Q: What does GGA-PBEsol give for Pd4NiCuSn2 in Pmmm (+3% shear strain between [010] and [001])?
A: The lowest zone-center optical phonon frequency (negative if imaginary) is 90.36 1/cm.

Task: estimate the HSE result for Cd₃In in Pm3̄m ((001) biaxial strain, ε = +0.8%).
Answer: density of electronic states g(E) within roughly 0.2 eV on either side of the Fermi level 0.296 states/eV per atom and average band velocity magnitude at EF 16.21 10⁵ m/s

Q: What does HSE give for palmierite-type Sr₃V₂O₈ (+0.75% uniaxial deformation along [11̄00])?
A: The theoretical direct band gap is 5.424 eV.
Experiment gives unstrained Sr3V2O8 (R-3m) a band gap of 3.45 eV (powder, 295 K, UV-visible diffuse reflectance).

Task: estimate the LDA result for GeClBr in C2/m (remark: doubtful: it relaxed to a cell whose proportions differ from the given one's by over 8%).
Answer: effective mass of electrons 0.40 mₑ

Task: estimate the r²SCAN result for CePtPO in P4/nmm (at 4 gigapascals).
Answer: volume per atom 15.8 Å3/atom

Q: What does GGA-PBEsol give for CaYLi₂Ga₂ in P3̄m1?
A: The formation energy per atom is -0.35 eV atom⁻¹.

Task: estimate the GGA-PBEsol result for C₆H₁₁I₃N₂O in P2₁/c (at 2 gigapascals).
Answer: volume per atom 11.8 Å3/atom
Experimentally, C6H11I3N2O (P21/c) at ambient pressure has a volume of 13.64 Å³/atom (150 K, diffraction).

Task: estimate the PET-OMat-S (machine-learned potential) result for Ti7Co in Im-3m.
Answer: incompressibility 109 GPa

Q: What does GGA-PBEsol give for Ga₃BAs₄ in Cm?
A: The incompressibility is 81 GPa.

Task: estimate the r²SCAN result for Cs₂SnClBr₅ in I4mm.
Answer: incompressibility 11 GPa

Q: What does WC give for pyrite-type PdSe₂ (at 4 gigapascals)?
A: The density of electronic states g(E) within roughly 0.4 eV on either side of the Fermi level is 0.556 states/eV per atom.

Q: What does GGA-PBEsol give for Ba₂GaTaO₆ in Fm3̄m?
A: The mass per unit volume is 7.960 g/cm^3, the ⟨dNN⟩ is 2.167 angstrom, the unit-cell parameter a is 8.034 angstrom and the mean bond length between the Ba site and its 12 nearest neighbours is 2.840 angstrom.